Calculated properties

La2Au3Si [Pmm2]
functional: HSE06
volume per atom: 23.8 Å³ per atom

YTlPbI6 [P312]
functional: r²SCAN
volume per atom: 46.8 Å³ per atom

Zr2AgAl2 [P4/mbm]
functional: r²SCAN
volume per atom: 19.1 Å³ per atom

WTiC2 [P-6]
functional: PET-OMat-S (machine-learned potential)
volume per atom: 11.3 Å³ per atom

Pb2HgSnS4 [Pmm2]
functional: HSE06
volume per atom: 24.8 Å³ per atom

VRuPtAu [Pmmm]
functional: rev-vdW-DF2
volume per atom: 14.8 Å³ per atom

Cd4MgZnSe5Te [Cm], biaxial ε∥ = -3%, (001) plane
functional: N12
volume per atom: 27.2 Å³ per atom

ZnHg3S4 [P-43m]
functional: Stillinger-Weber (force field)
volume per atom: 23.8 Å³ per atom

In4GaN2Sb3 [R3m]
functional: HSE06
volume per atom: 25.1 Å³ per atom

ZrSn2S3Se3 [P3m1], -0.75% strain applied along the [11-20] axis
functional: PET-MAD-S 1.6+D3(BJ) (machine-learned potential)
volume per atom: 24.4 Å³ per atom

LiK2AgO2 [I4/mmm]
functional: HSE06
volume per atom: 19.9 Å³ per atom

BaCu2O2 [I4_1/amd]
functional: PBEsol+U
volume per atom: 15.9 Å³ per atom
expt.: volume 16.48 Å³/atom (diffraction)

YCd2 [P6/mmm]
functional: PBEsol
volume per atom: 23.3 Å³ per atom
expt.: YCd2 (P-3m1): volume 24.09 Å³/atom (diffraction)

Ca3PBr3 [Pm-3m]
functional: PET-OMat-S (machine-learned potential)
volume per atom: 29.3 Å³ per atom

3R-niobium diselenide, biaxial ε∥ = -0.5%, (0001) plane
functional: BEEF-vdW
volume per atom: 23.3 Å³ per atom
expt.: unstrained NbSe2 (R3m): volume 21.62 Å³/atom (diffraction)

NbTaMo4 [Cmm2]
functional: r²SCAN
volume per atom: 16.3 Å³ per atom

Zn4Hf3SnO12 [P-1]
functional: MACE-MPA-0 (machine-learned potential)
volume per atom: 11.5 Å³ per atom

MgAl3O [Pm-3m]
functional: LDA
volume per atom: 15.5 Å³ per atom

HfMoS3Te [P3m1], at 2 GPa
functional: LDA
volume per atom: 19.1 Å³ per atom

Ba9Te2Se [C2/m]
functional: MACE-MPA-0 (machine-learned potential)
volume per atom: 56.2 Å³ per atom

Ca3FeNb2O9 [P-3m1]
functional: PBEsol
volume per atom: 12.2 Å³ per atom

Be2ZnHgS4 [P-42m]
functional: HSE06
volume per atom: 18.2 Å³ per atom

half-Heusler TiPtGe [F-43m], +1.6% biaxial strain in the (001) plane
functional: mBEEF
volume per atom: 17.5 Å³ per atom

Ti2TaMo3 [Cmmm], +1% strain applied along the [100] axis
functional: LDA
volume per atom: 15.4 Å³ per atom